With PBEsol, we obtain for GaAl2SbAs2 in I-4m2 an E_f of -0.25 eV atom⁻¹. With PBE, we obtain for AlB2-type TaB2 in P6/mmm an E_f of -0.65 eV atom⁻¹. When it is measured, the formation enthalpy is -0.752 eV/atom (AlB2 type, 298 K). With MACE-MPA-0 (machine-learned potential), we obtain for LaB6 in Pm-3m an E_f of -0.58 eV atom⁻¹. As measured, it has a formation enthalpy of -400 kJ/mol (cubic hexaboride). With rSCAN, we obtain for LaYNb2O8 in C2 (remark: doubtful: it includes the strain energy of another functional's geometry) an E_f of -3.39 eV atom⁻¹. Calculations on Hf2VCN2 in P3m1 with PBEsol yield an E_f of -1.37 eV atom⁻¹. With LDA, we obtain for InGaN2 in R3m an E_f of -0.42 eV atom⁻¹. Calculations on WGe2Ru in Fm-3m with PBEsol yield an E_f of 0.13 eV atom⁻¹. Calculations on LiBaF3 in Pm-3m with LDA yield an E_f of -3.73 eV atom⁻¹. Calculations on Cd2AuSn in F-43m with PET-OMAD-S (machine-learned potential) yield an E_f of 0.01 eV atom⁻¹. Calculations on β-Si3N4 in P6_3/m (relaxed from P63) with r2SCAN yield an E_f of -1.33 eV atom⁻¹. Experimentally, it has a formation enthalpy of -828 kJ/mol (powder, 298.15 K, fluorine combustion calorimetry). Calculations on TiWRuNi in F-43m with PBEsol yield an E_f of -0.09 eV atom⁻¹. Calculations on MgAgSn in F-43m with LDA yield an E_f of -0.23 eV atom⁻¹. Calculations on TaHf2C3 in P-3m1 with PET-OMat-S (machine-learned potential) yield an E_f of -0.92 eV atom⁻¹. With MACE-MPA-0 (machine-learned potential), we obtain for SrGa4 in I4/mmm an E_f of -0.43 eV atom⁻¹. With SevenNet-l3i5+D3(BJ) (machine-learned potential), we obtain for Sc2InN3 in I4/mmm an E_f of -1.34 eV atom⁻¹. With r2SCAN, we obtain for SnSi3 in R3m an E_f of 0.14 eV atom⁻¹. Calculations on TiTaCN in P3m1 with PBEsol yield an E_f of -1.14 eV atom⁻¹. Calculations on TiTaAl2 in P4/mmm with PET-OMAD-S (machine-learned potential) yield an E_f of -0.32 eV atom⁻¹. With PBEsol, we obtain for MoAg2 in Immm an E_f of 0.60 eV atom⁻¹. With PW91, we obtain for Mg2HgSSe2 in I-4m2 (remark: doubtful: it includes the strain energy of another functional's geometry) an E_f of -0.98 eV atom⁻¹. With r2SCAN, we obtain for TiAl2Ru3 in P4/mmm an E_f of -0.80 eV atom⁻¹. Calculations on ordered In0.25Al0.75P in I-42m with PET-OMAD-S (machine-learned potential) yield an E_f of -0.47 eV atom⁻¹. With LDA, we obtain for YB6 in Pm-3m an E_f of -0.41 eV atom⁻¹. With MACE-MPA-0 (machine-learned potential), we obtain for TaNb2 in I4/mmm an E_f of 0.00 eV atom⁻¹.